According to HSE06 hybrid DFT, a neutral He interstitial in ScCuSnS₃ in #11 (36 atoms per supercell) (remark: doubtful: the cells may differ in a second way, such as a distortion that only some of them made, so their differences needn't come from the stated change) has a calculated largest energy gap near the Fermi level of 1.875 eV and a calculated occupied-unoccupied gap of 1.875 eV.
According to HSE06 hybrid DFT, thallous phosphate in #173 has a calculated largest energy gap near the Fermi level of 3.434 eV and a calculated occupied-unoccupied gap of 3.434 eV.
According to AM05, anti-Ruddlesden-Popper Na₄OI₂ has a calculated largest energy gap near the Fermi level of 2.504 eV and a calculated occupied-unoccupied gap of 2.504 eV.
According to B3PW91, In₄P₃Sb in #38 has a calculated largest energy gap near the Fermi level of 0.892 eV and a calculated occupied-unoccupied gap of 0.892 eV.
According to HSE06 hybrid DFT, GaAlS₃ in #155 has a calculated largest energy gap near the Fermi level of 2.306 eV and a calculated occupied-unoccupied gap of 2.306 eV.
According to HSE06 hybrid DFT, the neutral Ga vacancy (next to 4 P) in Ga₈P₅Sb₃ in #146 (32 atoms per supercell) has a calculated largest energy gap near the Fermi level of 0.389 eV and a calculated occupied-unoccupied gap of 0.000 eV.
At the HSE06 hybrid DFT level, substitutional Ce on the Nb site in layered lithium niobite (1 of 8 replaced) (remark: doubtful: the moment doesn't fit the electron count, so bands are partly filled on this k-mesh) shows a calculated largest energy gap near the Fermi level of 1.246 eV, a calculated occupied-unoccupied gap of 0.000 eV, a net spin magnetic moment per cell of 0.778 μB and a max. atomic spin moment ms of 0.162 μB.
At the HSE06 hybrid DFT level, substitutional S on the O site (site 1 of 4) in Na₂ZnGeO₄ in #7 (1 of 16 replaced) shows a calculated largest energy gap near the Fermi level of 3.942 eV and a calculated occupied-unoccupied gap of 3.942 eV.
At the HSE06 hybrid DFT level, substitutional S on the Se site in nickel selenate in #63 (1 of 6 replaced) shows a calculated largest energy gap near the Fermi level of 4.207 eV, a calculated occupied-unoccupied gap of 4.207 eV, a net spin magnetic moment per cell of 12 μB and a max. atomic spin moment ms of 1.761 μB.
At the vdW-DF3-opt2 level, substitutional Zn on the Ca site in beta-calcium nitride (1 of 18 replaced) shows a calculated largest energy gap near the Fermi level of 0.841 eV and a calculated occupied-unoccupied gap of 0.841 eV. Measurements on undoped Ca3N2 (α, anti-bixbyite, Ia-3) find a band gap of 1.55 eV.
At the HSE06 hybrid DFT level, Na₄MoN₂O₂ in #2 shows a calculated largest energy gap near the Fermi level of 3.472 eV and a calculated occupied-unoccupied gap of 3.472 eV.
At the DFT (PBEsol) level, In5Ga2P7 in R3m (remark: doubtful: it relaxed to a cell whose proportions differ from the given one's by over 8%) shows a calculated largest energy gap near the Fermi level of 0.578 eV and a calculated occupied-unoccupied gap of 0.578 eV.
At the DFT (PBEsol) level, P substituting for S (site 1 of 2) in HgZn5S4Te2 in R3 (1 in 8) shows a calculated largest energy gap near the Fermi level of 0.655 eV and a calculated occupied-unoccupied gap of 0.000 eV.
According to DFT (PBEsol), hexagonal diamond silicon in #194 has a calculated largest energy gap near the Fermi level of 0.289 eV and a calculated occupied-unoccupied gap of 0.289 eV. Measurements on it find a band gap of 1.2 eV (4-layer polytype, optical transmission).
According to HSE06 hybrid DFT, substitutional Bi on the Sb site (site 2 of 3) in Al₄B₂As₃Sb₃ in #8 (1 of 9 replaced) has a calculated largest energy gap near the Fermi level of 0.780 eV and a calculated occupied-unoccupied gap of 0.780 eV.
At the PBE0 level, Na₂GaI₃ in #71 shows a calculated largest energy gap near the Fermi level of 3.916 eV and a calculated occupied-unoccupied gap of 3.916 eV.
According to HSE06 hybrid DFT, a neutral Cd vacancy (site 2 of 4) in Cd4ZnSeTe4 in Cm (30-atom cell) has a calculated largest energy gap near the Fermi level of 1.640 eV and a calculated occupied-unoccupied gap of 0.000 eV.
According to HSE06 hybrid DFT, a neutral As-on-Ga antisite (site 4 of 6) in In2Ga6P3As5 in P1 (32-atom cell) has a calculated largest energy gap near the Fermi level of 0.314 eV and a calculated occupied-unoccupied gap of 0.314 eV.
According to MS1, a neutral S vacancy (site 2 of 2) in Cd5ZnS2Te4 in Pm (24-atom cell) has a calculated largest energy gap near the Fermi level of 1.035 eV and a calculated occupied-unoccupied gap of 1.035 eV.
At the r2SCAN+rVV10 level, In substituting for Zn in stannite Cu2ZnGeS4 in I-42m (1 in 5) shows a calculated largest energy gap near the Fermi level of 0.525 eV and a calculated occupied-unoccupied gap of 0.000 eV. Experimentally, undoped Cu2ZnGeS4 (stannite, I-42m) has a band gap of 2.25 eV (300 K, direct).
According to RS-DDH, In₅Al₂Sb₇ in #8 has a calculated largest energy gap near the Fermi level of 0.473 eV and a calculated occupied-unoccupied gap of 0.473 eV.
According to PBEsol+D3, barium peroxide in #64 has a calculated largest energy gap near the Fermi level of 2.747 eV and a calculated occupied-unoccupied gap of 2.747 eV.
At the HSE06 hybrid DFT level, substitutional Hg on the Zn site (site 2 of 2) in MgCd₂Zn₂O₅ in #8 (1 of 6 replaced) shows a calculated largest energy gap near the Fermi level of 1.671 eV and a calculated occupied-unoccupied gap of 1.671 eV.
According to HSE06 hybrid DFT, Ba3La4O9 in R3 has a calculated largest energy gap near the Fermi level of 4.398 eV and a calculated occupied-unoccupied gap of 4.398 eV.